According to rigid-ion Morse (force field), magnesium orthogermanate (Mg2GeO4) (Imma) (P = 4 GPa) has a volume per atom of 10.3 Å³/atom. Measurements on Mg2GeO4 (Fd-3m) at ambient pressure find a volume of 10.01 Å³/atom (diffraction). At the hybrid DFT (HSE06) level, WRuNi2 (P4/mmm) shows a volume per atom of 12.4 Å³/atom. According to DFT-PBEsol, CaCuPN (P4/nmm) has a volume per atom of 14.0 Å³/atom. According to PET-OMAD-S (machine-learned potential), In2Al2NSb3 (P-4m2) has a volume per atom of 26.1 Å³/atom. At the r2SCAN+SOC level, kesterite-type copper zinc tin sulfide shows a volume per atom of 19.8 Å³/atom. Experiment gives it a volume of 20.02 Å³/atom (293 K, diffraction). At the DFT-PBEsol level, ZnBiAsSe (R3m) shows a volume per atom of 28.7 Å³/atom. At the DFT-PBEsol level, Y2In2GaN5 (R-3m) (ε_biax = -2.25% in the (10-10) plane) shows a volume per atom of 12.3 Å³/atom. According to DFT (r2SCAN), CoNi2Cu (P4/mmm) has a volume per atom of 10.8 Å³/atom.